Computed values

## CuBeScS3 (space group R-3m), temperature: 300
Boltzmann equation in PET-MAD, on a structure that the potential relaxed and DFT didn't results
mean lattice thermal conductivity at 300 K by the Boltzmann equation in a learned potential: 6.80 W/(m K)
mean lattice thermal conductivity with one isotope of each element at 300 K by the Boltzmann equation in a learned potential: 6.86 W/(m K)
mean width of the phonons, as a share of their frequency, at 300 K by the Boltzmann equation in a learned potential: 2.1 %
share of the lattice thermal conductivity that is tunnelling between modes at 300 K by the Boltzmann equation in a learned potential: 6 %
share of the heat-carrying phonons' scattering that is by four-phonon collisions at 300 K by the Boltzmann equation in a learned potential: 8 %
free path beyond which half of the heat is carried at 300 K by the Boltzmann equation in a learned potential: 20.2 nm

## Na2SrCdAs2 (space group Pmc21), temperature: 300
Boltzmann equation in PET-MAD, on a structure that the potential relaxed and DFT didn't results
mean lattice thermal conductivity at 300 K by the Boltzmann equation in a learned potential: 0.89 W/(m K)
lattice thermal conductivity in its best direction at 300 K by the Boltzmann equation in a learned potential: 1.13 W/(m K)
lattice thermal conductivity in its worst direction at 300 K by the Boltzmann equation in a learned potential: 0.63 W/(m K)
ratio of the best direction's lattice thermal conductivity to the worst's at 300 K by the Boltzmann equation in a learned potential: 1.80
mean lattice thermal conductivity with one isotope of each element at 300 K by the Boltzmann equation in a learned potential: 0.89 W/(m K)
mean width of the phonons, as a share of their frequency, at 300 K by the Boltzmann equation in a learned potential: 3.5 %

## KLi2PS4 (space group I-42m), temperature: 300
Boltzmann equation in PET-MAD, on a structure that the potential relaxed and DFT didn't results
mean lattice thermal conductivity at 300 K by the Boltzmann equation in a learned potential: 2.91 W/(m K)
lattice thermal conductivity in its best direction at 300 K by the Boltzmann equation in a learned potential: 3.31 W/(m K)
lattice thermal conductivity in its worst direction at 300 K by the Boltzmann equation in a learned potential: 2.11 W/(m K)
ratio of the best direction's lattice thermal conductivity to the worst's at 300 K by the Boltzmann equation in a learned potential: 1.56
mean lattice thermal conductivity with one isotope of each element at 300 K by the Boltzmann equation in a learned potential: 2.94 W/(m K)
mean width of the phonons, as a share of their frequency, at 300 K by the Boltzmann equation in a learned potential: 2.7 %

## CaBr2 (space group Pbcn), temperature: 300
Boltzmann equation in PET-MAD, on a structure that the potential relaxed and DFT didn't results
mean lattice thermal conductivity at 300 K by the Boltzmann equation in a learned potential: 1.18 W/(m K)
lattice thermal conductivity in its best direction at 300 K by the Boltzmann equation in a learned potential: 1.30 W/(m K)
lattice thermal conductivity in its worst direction at 300 K by the Boltzmann equation in a learned potential: 1.03 W/(m K)
ratio of the best direction's lattice thermal conductivity to the worst's at 300 K by the Boltzmann equation in a learned potential: 1.26
mean lattice thermal conductivity with one isotope of each element at 300 K by the Boltzmann equation in a learned potential: 1.18 W/(m K)
mean width of the phonons, as a share of their frequency, at 300 K by the Boltzmann equation in a learned potential: 3.3 %

## LaSe2 (space group P21/c), temperature: 300
Boltzmann equation in PET-MAD, on a structure that the potential relaxed and DFT didn't results
mean lattice thermal conductivity at 300 K by the Boltzmann equation in a learned potential: 2.35 W/(m K)
lattice thermal conductivity in its best direction at 300 K by the Boltzmann equation in a learned potential: 2.56 W/(m K)
lattice thermal conductivity in its worst direction at 300 K by the Boltzmann equation in a learned potential: 2.16 W/(m K)
ratio of the best direction's lattice thermal conductivity to the worst's at 300 K by the Boltzmann equation in a learned potential: 1.19
mean lattice thermal conductivity with one isotope of each element at 300 K by the Boltzmann equation in a learned potential: 2.39 W/(m K)
mean width of the phonons, as a share of their frequency, at 300 K by the Boltzmann equation in a learned potential: 1.5 %

## CaCd2Sb2 (space group P-3m1), temperature: 300, grain: 50
Boltzmann equation in PET-MAD, on a structure that the potential relaxed and DFT didn't results
mean lattice thermal conductivity at 300 K by the Boltzmann equation in a learned potential: 1.61 W/(m K)
lattice thermal conductivity in its best direction at 300 K by the Boltzmann equation in a learned potential: 1.70 W/(m K)
lattice thermal conductivity in its worst direction at 300 K by the Boltzmann equation in a learned potential: 1.43 W/(m K)
ratio of the best direction's lattice thermal conductivity to the worst's at 300 K by the Boltzmann equation in a learned potential: 1.19
mean lattice thermal conductivity with one isotope of each element at 300 K by the Boltzmann equation in a learned potential: 1.62 W/(m K)
mean width of the phonons, as a share of their frequency, at 300 K by the Boltzmann equation in a learned potential: 4.3 %
measured: thermal conductivity = 1.06 W/(m K) (295 K, less the electrons' part, measured total less a negligible Wiedemann-Franz part)

## SrHgS2 (space group C2/m), temperature: 300
Boltzmann equation in PET-MAD (on a structure that the potential relaxed and DFT didn't) results
mean lattice thermal conductivity at 300 K by the Boltzmann equation in a learned potential: 3.90 W/(m K)
lattice thermal conductivity in its best direction at 300 K by the Boltzmann equation in a learned potential: 6.70 W/(m K)
lattice thermal conductivity in its worst direction at 300 K by the Boltzmann equation in a learned potential: 1.50 W/(m K)
ratio of the best direction's lattice thermal conductivity to the worst's at 300 K by the Boltzmann equation in a learned potential: 4.59
mean lattice thermal conductivity with one isotope of each element at 300 K by the Boltzmann equation in a learned potential: 3.90 W/(m K)
mean width of the phonons, as a share of their frequency, at 300 K by the Boltzmann equation in a learned potential: 2.2 %

## NaTlSe2 (space group I-42d), temperature: 300
Boltzmann equation in PET-MAD, on a structure that the potential relaxed and DFT didn't results
mean lattice thermal conductivity at 300 K by the Boltzmann equation in a learned potential: 0.60 W/(m K)
lattice thermal conductivity in its best direction at 300 K by the Boltzmann equation in a learned potential: 0.64 W/(m K)
lattice thermal conductivity in its worst direction at 300 K by the Boltzmann equation in a learned potential: 0.52 W/(m K)
ratio of the best direction's lattice thermal conductivity to the worst's at 300 K by the Boltzmann equation in a learned potential: 1.22
mean lattice thermal conductivity with one isotope of each element at 300 K by the Boltzmann equation in a learned potential: 0.60 W/(m K)
mean width of the phonons, as a share of their frequency, at 300 K by the Boltzmann equation in a learned potential: 7.0 %